DFT results

formula	space group	case	theory	remark	result	experiment
GdN	Fm-3m	at 12 GPa	DFT-PBEsol	without LO-TO splitting	highest optical phonon frequency at Γ 223 1/cm	-
Ag2GaVTe4	I-4	+3% uniaxial strain along [001]	DFT (LDA)	-	mean strain normal to the load axis -1.278 %	-
orthorhombic In4GaP5	Imm2, no. 44	uniaxial strain ε = -1.2% along [001]	DFT-r2SCAN	-	directionally averaged hole effective mass (harmonic mean) 0.193 m_0; energy difference ΔE with respect to the unstrained lattice 0.754 meV atom⁻¹; uniaxial stress σ (positive in tension) -0.791 GPa	-
tetragonal AgNiCu2	P4mm, no. 99	-	SevenNet-l3i5 (machine-learned potential)	-	Voigt–Reuss–Hill shear modulus 39.64 GPa; Young's modulus (Voigt–Reuss–Hill average) 108.3 GPa; C11 207.1 GPa; C12 87.02 GPa; C13 119.6 GPa; C33 150.0 GPa	-
tetragonal LiSrGaP2	I-4m2, no. 119	uniaxial strain ε = +2% along [110]	DFT-PBEsol	-	a 3.915 Å; c-axis lattice parameter 12.67 Å; density 3.872 g cm⁻³; average nearest-neighbor distance 2.603 Å; d_min(Sr–first shell) 3.212 Å; maximum distance from Sr to its first-shell neighbors 3.277 Å	-
body-centered cubic zirconium	-	P = 1 GPa	rSCAN	-	volume per atom 22.6 Å³/atom	Zr (Im-3m) at ambient pressure: volume 23.72 Å³/atom (diffraction)
orthorhombic sodium hydroxide	-	+1.5% (001) biaxial strain	DFT-r2SCAN	-	volume per atom 10.6 Å³/atom	unstrained NaOH (P21/m): volume 10.98 Å³/atom (diffraction)
orthorhombic ZrGeSi2O8	Cmm2, no. 35	-	MACE-MPA-0 (machine-learned potential)	-	Voigt–Reuss–Hill shear modulus 139.4 GPa; Young's modulus (Voigt–Reuss–Hill average) 346.4 GPa	-
cubic copper(II) selenide	F-43m, no. 216	lattice parameters set to CuS values	DFT-PBEsol	-	N(E) within ~0.2 eV of E_F 0.621 states/eV per atom; average Fermi velocity 6.584 10⁵ m/s; C11 152.1 GPa; C12 166.6 GPa; C44 -5.42 GPa	-
monoclinic InGaS3	C2/m, no. 12	-0.5% (001) biaxial strain	DFT-r2SCAN	doubtful	directionally averaged hole effective mass (harmonic mean) 1.027 m_0	-
trigonal silver subfluoride	P-3m1, no. 164	-	r2SCAN+rVV10	-	calculated electronic band gap 0.00 eV	band gap 0 eV (a metal, no gap)
trigonal ZnHgS2	P3m1, no. 156	-	DFT-PBE	-	compression modulus 57 GPa	-
tetragonal SnGeSi14	P-42m, no. 111	-	DFT-r2SCAN	-	ΔE_f 0.05 eV atom⁻¹	-
orthorhombic GeSi5	Imm2, no. 44	uniaxial strain ε = +2% along [001]	HSE06@PBE	-	calculated E_g (direct) 1.707 eV	-
trigonal Mo2S3Te	P3m1, no. 156	uniaxial strain ε = -0.75% along [0001]	PBE+D3(BJ)	-	energy difference ΔE with respect to the unstrained lattice 0.334 meV atom⁻¹; uniaxial stress σ (positive in tension) -0.554 GPa	-
tetragonal Ba2ZrTiO6	P4/mmm, no. 123	-	rigid-ion Morse (force field)	-	volume per atom 13.9 Å³/atom	-
CdI2	-	sheet	SevenNet-0 (machine-learned potential)	-	lowest optical-branch frequency at the BZ center (negative for an imaginary mode) 43.62 1/cm	-
α-silicon nitride	P31c, no. 159	-1.5% (11-20) biaxial strain	PET-OMAD-S (machine-learned potential)	-	volume per atom 10.3 Å³/atom	unstrained Si3N4 (P31c): volume 10.49 Å³/atom (diffraction)
Ta2SnS6	-	2D slab	DFT (LDA)	-	N(E) within ~0.2 eV of E_F 0.200 states/eV per atom	-
rhombohedral PZT 50/50	R3m, no. 160	-	BLYP	-	relative energy E_rel (reference: Pmm2 structure) 16.46 meV atom⁻¹	-
tetragonal V2SiC	P4/mmm, no. 123	-	DFT-PBE	without LO-TO splitting	highest optical phonon frequency at Γ 539 1/cm	-
tetragonal Ge3Sn	P-4m2, no. 115	+2.4% [110] uniaxial strain, lateral dimensions fixed	PET-OMAD-S (machine-learned potential)	-	energy difference ΔE with respect to the unstrained lattice 3.744 meV atom⁻¹; uniaxial stress σ (positive in tension) 1.943 GPa	-
monoclinic LiCoF4	P2_1/c, no. 14	-	PBEsol+U	not the ground state	largest on-site spin moment 3.303 μ_B	ordered moment 3.62 μB (for Co, 2 K, neutron powder diffraction)
trigonal Ga3Al3AsSb5	P3m1, no. 156	-	DFT-PBE	-	ΔE_f -0.20 eV atom⁻¹	-